Calculated properties

Crystal; Symmetry; Method; Lattice constant a [Å]; c lattice constant [Å]; observed
Cr2GeC MAX phase; P63/mmc; vdW-DF3-opt2; 2.931; 11.902; a = 2.95 Å (powder, X-ray diffraction)